F5 Hg1 Rb2 (P4/mmm, No. 123) by HSE12 -> N(E) within ~0.2 eV of E$_F$ 0.471 states/eV per atom, elastic stiffness c11 23.58 GPa, elastic stiffness c12 8.47 GPa, elastic stiffness c13 8.80 GPa, elastic stiffness c33 68.97 GPa, elastic stiffness c44 -1.34 GPa
Cs2HfBr2I4 (C2/m) by HSE06 -> atomic volume 44.7 Å^3/atom
Cu2 Pt1 (Fm-3m, No. 225) by MACE-MPA-0 (machine-learned potential) -> minimum optical phonon frequency ω$_{min}$ at the Γ point (imaginary modes negative) 141.2 cm⁻¹
Al1 As1 In1 P1 (Pmm2, No. 25) by HSE06 -> computed minimum direct energy gap 1.881 eV
TaNbCu2Si4 (P4mm) by r²SCAN -> N(E) within ~0.2 eV of E$_F$ 0.164 states/eV per atom
CaIrO3-type magnesium metasilicate, -1% uniaxial strain along [010] by HSE06 -> computed band gap 7.12 eV [expt.: unstrained MgSiO3 (enstatite, Pbca): band gap 8.8 eV (300 K, normal-incidence specular reflectance)]
Hf1 Pd1 Si1 (P-62m, No. 189) by r²SCAN -> atomic volume 16.1 Å^3/atom [expt.: Hf1 Pd1 Si1 (Pnma): volume 16.05 Å³/atom (diffraction)]
silicon(IV) oxide (SiO$_2$) (I-42d, No. 122), +1% uniaxial strain along [110] by PBEsol -> atomic volume 15.3 Å^3/atom [expt.: unstrained SiO2 (P3221): volume 12.58 Å³/atom (298 K, diffraction)]